Simulation summary

When InNbTi2 (space group P4/mmm) is calculated with r2SCAN+D3(BJ)-ATM, the formation energy is -0.21 eV atom⁻¹.
We ran LDA on AlKGeO4 (space group I-4) and found that its mh* (harmonic average over directions) is 3.930 m_e.
When Al2ZnSiP4 (space group I-42m) is calculated with r2SCAN+SOC, the formation energy is -0.57 eV atom⁻¹.
We ran PBEsol+D3(BJ) on Mg4S2SeTe (space group Amm2) (remark: without LO-TO splitting) and found that its highest Γ-point phonon frequency is 347 cm-1.
When CsRb3Se2 (space group P-4m2) is calculated with HSE06, the computed energy band gap is 2.56 eV.
When Zn2CdS3 (space group I-4m2) ((001) plane strained biaxially by +2.25%, remaining dimensions unchanged) is calculated with PBE0, the computed energy band gap is 3.29 eV.
When Ga4BAs5 (space group I-4m2) is calculated with MGGAC, the electron band mass is 0.25 m_e.
When Hf2SiGeO8 (space group I-4m2) is calculated with SevenNet-l3i5 (machine-learned potential), the formation energy is -2.89 eV atom⁻¹.
We ran r2SCAN+D4+SOC on BiSBr (space group P21/m) (ε_biax = +0.8% in the (100) plane) and found that its volume per atom is 30.6 Å³ per atom. As measured, unstrained BiSBr (Pnma) has a volume of 26.00 Å³/atom (diffraction).
When ZnRh2Nb (space group P4/mmm) is calculated with PBEsol, the elastic stiffness constant C13 is 197.4 GPa, the elastic stiffness constant C33 is 253.4 GPa, the elastic stiffness constant C44 is 105.4 GPa, the direction-averaged Drude plasma frequency is 6.698 eV, the basal-plane Drude plasma energy ħω_p is 6.638 eV and the c-axis unscreened plasma energy is 6.816 eV.
We ran PBEsol on Be2SrP2 (space group I4/mmm) (remark: doubtful) and found that its one-third of the trace of the high-frequency dielectric tensor is 11.96, its average lattice thermal conductivity at room temperature is 7.117 W/m·K, its κ_lat ⊥ c at room temperature is 8.057 W/m·K, its c-axis lattice thermal conductivity at room temperature is 5.238 W/m·K, its average lattice thermal conductivity of the isotopically pure crystal at room temperature is 7.133 W/m·K and its orientationally averaged refractive index in the long-wavelength limit is 3.459.
We ran r2SCAN on SnMgF6 (space group R-3) and found that its density is 4.699 g/cm³, its mean distance to the closest neighbouring atom is 2.026 angstrom, its length of lattice vector a is 6.677 angstrom, its unit cell dimension c is 7.057 angstrom and its ⟨dNN⟩ (Mg site, 12-fold coordination) is 2.573 angstrom.